Task: estimate the GGA-PBEsol result for NaCl-type LaAs.
Answer: shear modulus (VRH average) 41.56 GPa, Hill Young's modulus E_H 104.4 GPa, second-order elastic constant C11 167.8 GPa, second-order elastic constant C12 22.84 GPa, second-order elastic constant C44 28.13 GPa and ω_max(Γ) of the simulation cell 153.7 cm-1

Task: estimate the PET-OMAD-S (machine-learned potential) result for tetragonal TiSiC2 [P-4m2].
Answer: shear modulus (VRH average) 70.13 GPa, Hill Young's modulus E_H 186.8 GPa, second-order elastic constant C11 350.3 GPa, second-order elastic constant C12 62.83 GPa, second-order elastic constant C13 139.0 GPa and second-order elastic constant C33 281.4 GPa

Task: estimate the PET-OMat-S (machine-learned potential) result for trigonal Mo2NbCN2 [P3m1].
Answer: shear modulus (VRH average) 189.4 GPa, Hill Young's modulus E_H 477.0 GPa, second-order elastic constant C11 570.3 GPa, second-order elastic constant C12 193.9 GPa, second-order elastic constant C13 182.9 GPa and second-order elastic constant C33 719.7 GPa

Q: What does PET-OMAD-S (machine-learned potential) give for stannite Cu2ZnGeSe4?
A: The shear modulus (VRH average) is 26.40 GPa, the Hill Young's modulus E_H is 69.99 GPa, the second-order elastic constant C11 is 88.09 GPa, the second-order elastic constant C12 is 56.42 GPa, the second-order elastic constant C13 is 56.24 GPa and the second-order elastic constant C33 is 87.95 GPa.

Q: What does PET-OMAD-S (machine-learned potential) give for orthorhombic SnSi3O8 [Immm]?
A: The shear modulus (VRH average) is 148.6 GPa, the Hill Young's modulus E_H is 372.6 GPa, the ω_max(Γ) of the simulation cell is 907.5 cm-1, the Poisson's ratio ν_H in the Hill approximation is 0.254, the aggregate compressional wave velocity V_P is 9.371 km s⁻¹ and the v_t (polycrystal) is 5.383 km s⁻¹.

Q: What does MACE-MPA-0 (machine-learned potential) give for ZrNbSi [P3m1]?
A: The shear modulus (VRH average) is 18.32 GPa, the Hill Young's modulus E_H is 51.80 GPa, the second-order elastic constant C11 is 129.4 GPa, the second-order elastic constant C12 is 68.14 GPa, the second-order elastic constant C13 is 91.64 GPa and the second-order elastic constant C33 is 156.5 GPa.

Q: What does PET-OMat-S (machine-learned potential) give for tetragonal NiAgCu2 [I4/mmm]?
A: The shear modulus (VRH average) is 41.83 GPa, the Hill Young's modulus E_H is 114.1 GPa, the second-order elastic constant C11 is 168.3 GPa, the second-order elastic constant C12 is 122.6 GPa, the second-order elastic constant C13 is 127.6 GPa and the second-order elastic constant C33 is 167.6 GPa.

Task: estimate the GGA-PBEsol result for tetragonal GaBAs2 [P-4m2].
Answer: shear modulus (VRH average) 67.26 GPa, Hill Young's modulus E_H 163.6 GPa, second-order elastic constant C11 192.3 GPa, second-order elastic constant C12 29.03 GPa and second-order elastic constant C13 60.95 GPa

Task: estimate the PET-OMAD-S (machine-learned potential) result for rhombohedral HgCdSe2 [R3m].
Answer: shear modulus (VRH average) 14.58 GPa, Hill Young's modulus E_H 39.93 GPa, second-order elastic constant C11 75.75 GPa, second-order elastic constant C12 41.01 GPa, second-order elastic constant C13 36.07 GPa and second-order elastic constant C33 79.36 GPa

Task: estimate the PET-OMAD-S (machine-learned potential) result for CsCl-type ScRu.
Answer: shear modulus (VRH average) 48.80 GPa, Hill Young's modulus E_H 131.3 GPa, second-order elastic constant C11 227.2 GPa, second-order elastic constant C12 98.07 GPa, second-order elastic constant C44 40.43 GPa and ω_max(Γ) of the simulation cell 270.1 cm-1
When it is measured, the Young's modulus is 155 GPa (B2).

Task: estimate the GGA-PBEsol result for rock-salt MgS (+3% shear strain between [110] and [001]).
Answer: shear modulus (VRH average) 54.90 GPa, Hill Young's modulus E_H 133.5 GPa, elastic strain energy 2.650 meV per atom, shear stress component 1.625 GPa and Poisson's ratio ν_H in the Hill approximation 0.216

Task: estimate the SevenNet-l3i5 (machine-learned potential) result for tetragonal CuZn2O3 [I4/mmm].
Answer: shear modulus (VRH average) 50.05 GPa, Hill Young's modulus E_H 137.1 GPa, second-order elastic constant C11 258.6 GPa, second-order elastic constant C12 115.6 GPa, second-order elastic constant C13 154.8 GPa and second-order elastic constant C33 212.1 GPa

Task: estimate the GGA-PBEsol result for cubic Na2S.
Answer: shear modulus (VRH average) 18.30 GPa, Hill Young's modulus E_H 45.49 GPa, second-order elastic constant C11 55.42 GPa, second-order elastic constant C12 16.59 GPa and second-order elastic constant C44 17.58 GPa
Experimentally, it has a C11 of 81.4 GPa (antifluorite), a C12 of 33.4 GPa (antifluorite) and a C44 of 21.3 GPa (antifluorite).

Q: What does GGA-PBEsol give for half-Heusler VFeSb?
A: The shear modulus (VRH average) is 64.03 GPa, the Hill Young's modulus E_H is 171.6 GPa, the second-order elastic constant C11 is 311.1 GPa, the second-order elastic constant C12 is 112.5 GPa, the second-order elastic constant C44 is 47.38 GPa and the ω_max(Γ) of the simulation cell is 330.2 cm-1.

Task: estimate the PET-OMAD-S (machine-learned potential) result for trigonal CoRh2Al3 [P-3m1].
Answer: shear modulus (VRH average) 94.77 GPa, Hill Young's modulus E_H 243.3 GPa, ω_max(Γ) of the simulation cell 342.3 cm-1, mixing energy relative to CoAl and RhAl in the Pm-3m structure 24.33 meV per atom, Poisson's ratio ν_H in the Hill approximation 0.284 and aggregate compressional wave velocity V_P 6.414 km s⁻¹

Task: estimate the MACE-MPA-0 (machine-learned potential) result for tetragonal AlB2N2P [I-4m2].
Answer: shear modulus (VRH average) 90.65 GPa, Hill Young's modulus E_H 227.9 GPa, second-order elastic constant C11 313.7 GPa, second-order elastic constant C12 31.45 GPa, second-order elastic constant C13 120.1 GPa and second-order elastic constant C33 236.8 GPa

Q: What does DFT-LDA give for B2AlP2Sb [P3m1]?
A: The shear modulus (VRH average) is 77.88 GPa, the Hill Young's modulus E_H is 189.7 GPa, the second-order elastic constant C11 is 218.0 GPa, the second-order elastic constant C12 is 54.77 GPa and the second-order elastic constant C13 is 49.07 GPa.

Task: estimate the PET-OMat-S (machine-learned potential) result for trigonal Pd2CuIn [P3m1].
Answer: shear modulus (VRH average) 28.95 GPa, Hill Young's modulus E_H 79.85 GPa, second-order elastic constant C11 128.2 GPa, second-order elastic constant C12 92.54 GPa, second-order elastic constant C13 92.15 GPa and second-order elastic constant C33 198.1 GPa

Q: What does GGA-PBEsol give for trigonal InGaN2 [P3m1]?
A: The shear modulus (VRH average) is 71.31 GPa, the Hill Young's modulus E_H is 185.6 GPa, the second-order elastic constant C11 is 251.2 GPa, the second-order elastic constant C12 is 108.3 GPa and the second-order elastic constant C13 is 93.97 GPa.

Task: estimate the GGA-PBEsol result for Cu3TaTe4 [P-43m].
Answer: shear modulus (VRH average) 23.78 GPa, Hill Young's modulus E_H 58.55 GPa, second-order elastic constant C11 68.57 GPa, second-order elastic constant C12 20.14 GPa and second-order elastic constant C44 23.49 GPa

Task: estimate the PET-OMAD-S (machine-learned potential) result for trigonal BeZn2S3 [P3m1].
Answer: shear modulus (VRH average) 39.17 GPa, Hill Young's modulus E_H 101.2 GPa, second-order elastic constant C11 137.5 GPa, second-order elastic constant C12 53.83 GPa, second-order elastic constant C13 46.21 GPa and second-order elastic constant C33 162.6 GPa

Task: estimate the GGA-PBEsol result for rock-salt RbBr [Fm-3m].
Answer: shear modulus (VRH average) 6.95 GPa, Hill Young's modulus E_H 17.89 GPa, second-order elastic constant C11 33.57 GPa, second-order elastic constant C12 4.17 GPa and second-order elastic constant C44 3.99 GPa
Measurements on it find a shear modulus of 6.5 GPa (298 K, Hill average of single-crystal elastic constants, ultrasonic), a Young's modulus of 16.71 GPa (NaCl structure, polycrystal, 298 K, Voigt-Reuss-Hill average of single-crystal constants, from single-crystal elastic constants), a C11 of 31.7 GPa (rock-salt, single crystal, 300 K), a C12 of 4.73 GPa (single crystal, 220 K) and a C44 of 3.86 GPa (single crystal, 220 K).

Task: estimate the GGA-PBEsol result for zinc-blende ZnO (+3% biaxial strain in the (111) plane).
Answer: shear modulus (VRH average) 42.51 GPa, Hill Young's modulus E_H 114.4 GPa, elastic strain energy 14.42 meV per atom, average in-plane stress (tensile positive) 7.152 GPa and Poisson's ratio ν_H in the Hill approximation 0.345
Experiment gives unstrained ZnO (P63mc) a shear modulus of 45.5 GPa (298 K, isotropic average from single-crystal elastic constants), a Young's modulus of 123.5 GPa (bulk reference value, conventional grain size) and a Poisson's ratio of 0.345 (isotropic average of measured elastic constants).

Q: What does PET-OMAD-S (machine-learned potential) give for tetragonal Mo2Al3 [I4/mmm]?
A: The shear modulus (VRH average) is 58.63 GPa, the Hill Young's modulus E_H is 154.9 GPa, the second-order elastic constant C11 is 179.5 GPa, the second-order elastic constant C12 is 149.4 GPa, the second-order elastic constant C13 is 95.67 GPa and the second-order elastic constant C33 is 256.7 GPa.